Computed values

Formula	Space group	System	measured	Functional	Remark	top zone-centre optical mode [cm^-1]
YPaO₄	I4₁/amd	+3% (001) biaxial strain	-	r²SCAN+D3(BJ)	without LO-TO splitting	648
Hf₄ZrTiSi₂O₁₆	P4̄m2	-	-	PET-OMat-S (machine-learned potential)	without LO-TO splitting	983
InSbSe₂Te	R3m	-	-	PBE+D3(BJ)	without LO-TO splitting	189
AlGa₃SbP₃	R3m	-	-	GFN1-xTB (tight binding)	without LO-TO splitting	365
CdPbSe2	P4/mmm	-	-	PET-OMat-S (machine-learned potential)	without LO-TO splitting	110
CuAlCr₂Se₆	R3	-	-	MACE-MPA-0 (machine-learned potential)	without LO-TO splitting	250
AlSi₂Se₆	C222	-	-	MACE-MPA-0 (machine-learned potential)	doubtful: it relaxed to a cell whose proportions differ from the given one's by over 8%; without LO-TO splitting	399
InGa2AlP4	Amm2	-3% biaxial strain in the (100) plane	-	DFT (PBEsol)	without LO-TO splitting	439
zinc-blende CdSe	F-43m	-0.75% biaxial strain in the (111) plane	unstrained CdSe (zincblende, F-43m): zone-centre TO phonon 169 cm⁻¹ (300 K)	DFT (PBEsol)	without LO-TO splitting	171
CuGaSSe	Cc	-	-	DFT (PBE)	without LO-TO splitting	316
WMoS₂Se₂	P6̄m2	pressurized to 8 GPa	-	DFT-LDA	without LO-TO splitting	478
InAlSb2	P-4m2	-2.25% biaxial strain in the (001) plane, other dimensions held	-	DFT (PBE)	without LO-TO splitting	315
AgCuO	Cmme	-	-	DFT (PBE)	without LO-TO splitting	652
lithium bismuthate	R3̄c	-	-	DFT (PBE)	without LO-TO splitting	585
Rb₂Bi₃	Fmmm	-	-	DFT (PBE)	without LO-TO splitting	120
tantalum disulfide	-	nanosheet, +1% in-plane biaxial strain	-	DFT (PBE)	without LO-TO splitting	384
PbCaHf₂O₆	P4/mmm	-	-	DFT-LDA	without LO-TO splitting	833
NaCoCl₃	Cmcm	-	-	MACE-MPA-0 (machine-learned potential)	without LO-TO splitting	228
Ag₂CuSn	P3m1	-	-	DFT-LDA	without LO-TO splitting	213
Al2NbSbO8	Cm	-	-	MACE-MPA-0 (machine-learned potential)	without LO-TO splitting	910
wurtzite GaAs	P63mc	+1.5% uniaxial strain along [0001], other dimensions held	GaAs (P63mc): highest zone-centre phonon 267 cm⁻¹ (nanostructure, Raman scattering at room temperature)	DFT (r2SCAN)	without LO-TO splitting	268
In2GaSb2Bi	Cm	-	-	PET-MAD-S 1.6 (machine-learned potential)	without LO-TO splitting	202
titanium disulfide	P3̄m1	+0.5% (0001) biaxial strain	-	GFN1-xTB (tight binding)	doubtful: it relaxed to a cell whose proportions differ from the given one's by over 8%; without LO-TO splitting	310
α-LiMgP	-	uniaxially strained by +0.5% along [110]	-	DFT (PBEsol)	without LO-TO splitting	348
SiGe	Imm2	-2.25% biaxial strain parallel to (100), zero out-of-plane strain	Si0.5Ge0.5 (diamond-type random alloy, Fd-3m): highest zone-centre phonon 490 cm⁻¹ (film, 300 K, Raman scattering)	DFT (PBEsol)	without LO-TO splitting	512
GeSb₂S₂Te₂	I4̄m2	-	-	PET-MAD-S 1.6 (machine-learned potential)	without LO-TO splitting	212
InGaSeTe	P-6m2	-	-	PET-MAD-S 1.6+D3(BJ) (machine-learned potential)	without LO-TO splitting	294
Sc3BSn	Pm-3m	-	-	BLYP	without LO-TO splitting	442
Mn₂NiCo	Pmm2	-	-	MEAM (force field)	without LO-TO splitting	262
Cd₆MgSeTe₆	Cm	-	-	PET-OMAD-S (machine-learned potential)	without LO-TO splitting	255
Cu₂AuAl	Fm3̄m	pressurized to 7.5 GPa	-	DFT (r2SCAN)	without LO-TO splitting	265
Hf2SSe3	P3m1	-	-	PET-OMat-S+D3(BJ) (machine-learned potential)	without LO-TO splitting	303